First-principles data

Crystal & Space group & Case & Theory & Computed band gap [eV] & experiment \\
\hline
Cs3KRb2Cl3Br3 & Cmm2 & +1.2% (010) biaxial strain & PBE+D3 & 4.2 & - \\
YScAlN3 & Imm2 & - & HSE03 & 1.4 & - \\
ZrSn3S8 & R-3m & [0001] axis strained uniaxially by +0.8% & AM05 & 0.6 & - \\
SiP & C2/m & - & DFT-LDA & 0.6 & SiP (Cmc21): band gap 1.71 eV \\
Na2LaYO4 & C2/m & -2% uniaxial strain along [100] & HSE06@PBE & 5.6 & - \\
antifluorite Li2S & - & +1.2% (110) biaxial strain & DFT-LDA & 3.1 & - \\
Pb5S2SeTe2 & R3m & - & DFT-LDA & 0.2 & - \\
CuMnO2 & P-1 & under biaxial strain of +2.4% in the (100) plane, other dimensions fixed & DFT (PBEsol) & 0.7 & - \\